Computed values

Task: estimate the GGA-PBEsol result for B20 nickel monosilicide.
Answer: average volume per atom 11.2 Å³/atom
In the lab, NiSi (Pnma) shows a volume of 12.09 Å³/atom (diffraction).